Computed values

Task: estimate the HSE06 hybrid DFT result for Fe₂Pd (space group #65).
Answer: formation energy from the elements -0.24 eV/atom

Task: estimate the DFT-LDA result for Zr₂NbNi₂ (space group #71) (remark: doubtful: it includes the strain energy of another functional's geometry).
Answer: formation energy from the elements -0.23 eV/atom

Task: estimate the r2SCAN meta-GGA result for CaSc2SnO6 (space group R3).
Answer: formation energy from the elements -3.13 eV/atom

Q: What does DFT-LDA give for MgHg₆Te₇ (space group #160)?
A: The formation energy from the elements is -0.21 eV/atom.

Q: What does r2SCAN+rVV10 give for In₃Ni₂ (space group #71)?
A: The formation energy from the elements is 0.03 eV/atom.
When In3Ni2 (P-3m1) is measured, the formation enthalpy is -103.6 kJ/mol (298.15 K, experimental value quoted from Schmid).

Task: estimate the r2SCAN meta-GGA result for Cs2RbKCl2F2 (space group P2/m).
Answer: formation energy from the elements -2.44 eV/atom

Task: estimate the GAM result for InGaYP₃ (space group #186).
Answer: formation energy from the elements -0.28 eV/atom

Task: estimate the AM05 result for Mg₅Ti₃ (space group #139) (remark: doubtful: it includes the strain energy of another functional's geometry).
Answer: formation energy from the elements 0.23 eV/atom

Task: estimate the DFT (PBEsol) result for In₃Al₂N₂P₃ (space group #160).
Answer: formation energy from the elements -0.23 eV/atom

Q: What does r2SCAN+D3(BJ)-ATM give for Ba₃La₄S₉ (space group #146) (remark: doubtful: it includes the strain energy of another functional's geometry)?
A: The formation energy from the elements is -2.48 eV/atom.

Task: estimate the SevenNet-0 (machine-learned potential) result for SrRu₂P₂ (space group #139).
Answer: formation energy from the elements -0.94 eV/atom

Task: estimate the DFT (PBEsol) result for LaRuC₂ (space group #38).
Answer: formation energy from the elements -0.17 eV/atom

Task: estimate the vdW-DF3-opt1 result for CdSnGe₂As₄ (space group #82).
Answer: formation energy from the elements 0.08 eV/atom

Q: What does PET-OMat-S (machine-learned potential) give for HfNb (space group #227)?
A: The formation energy from the elements is 0.12 eV/atom.

Task: estimate the PET-OMAD-S (machine-learned potential) result for Cs₂LiAlCl₆ (space group #225).
Answer: formation energy from the elements -1.87 eV/atom

Task: estimate the optB88-vdW result for ZrTiGe2 (space group P2/m).
Answer: formation energy from the elements -0.53 eV/atom

Task: estimate the WC result for BaAg₂Se₂ (space group #139).
Answer: formation energy from the elements -0.87 eV/atom

Q: What does mBEEF give for ordered Mg₀.₂₅Cd₀.₅Hg₀.₂₅S₀.₅Se₀.₅ (space group #6)?
A: The formation energy from the elements is -0.78 eV/atom.

Task: estimate the rev-vdW-DF2 result for ordered Cd₀.₈Zn₀.₂S₀.₈Se₀.₂ (space group #160).
Answer: formation energy from the elements -0.74 eV/atom

Q: What does r2SCAN+rVV10 give for AuGaS₂ (space group #84) (remark: doubtful: it includes the strain energy of another functional's geometry)?
A: The formation energy from the elements is -0.50 eV/atom.

Task: estimate the MACE-MPA-0 (machine-learned potential) result for Ga5AlSb4As2 (space group P3m1).
Answer: formation energy from the elements -0.09 eV/atom

Task: estimate the HSE06 hybrid DFT result for Ga₂AlNAs₂ (space group #119).
Answer: formation energy from the elements -0.28 eV/atom

Task: estimate the r2SCAN meta-GGA result for Mo₃Si₄C₇ (space group #160).
Answer: formation energy from the elements 0.08 eV/atom

Task: estimate the PET-OMat-S (machine-learned potential) result for ordered MgHf₀.₅Ti₀.₅N₂ (space group #10).
Answer: formation energy from the elements -1.43 eV/atom

Q: What does PET-OMAD-S (machine-learned potential) give for Si2Ge3 (space group Imma)?
A: The formation energy from the elements is 0.01 eV/atom.

Task: estimate the TM result for Pt4Ni6LiAu (space group I4/mmm) (remark: doubtful: it includes the strain energy of another functional's geometry).
Answer: formation energy from the elements -0.07 eV/atom

Q: What does RPA@r2SCAN give for TaPt (space group #166)?
A: The formation energy from the elements is -0.38 eV/atom.

Q: What does WC give for AgAl₂O₃Cl (space group #8) (remark: doubtful: it includes the strain energy of another functional's geometry)?
A: The formation energy from the elements is -2.06 eV/atom.

Q: What does r2SCAN+rVV10 give for ScGa₃Se₂Te₄ (space group #160)?
A: The formation energy from the elements is -0.58 eV/atom.

Q: What does DFT (PBEsol) give for ordered Cd₀.₂₅Hg₀.₇₅TlCl (space group #121)?
A: The formation energy from the elements is -0.59 eV/atom.

Task: estimate the DFT (PBEsol) result for ordered Cd₀.₇₅Zn₀.₂₅Te (space group #25).
Answer: formation energy from the elements -0.38 eV/atom

Q: What does r2SCAN meta-GGA give for La₂AuAl₇ (space group #115)?
A: The formation energy from the elements is -0.52 eV/atom.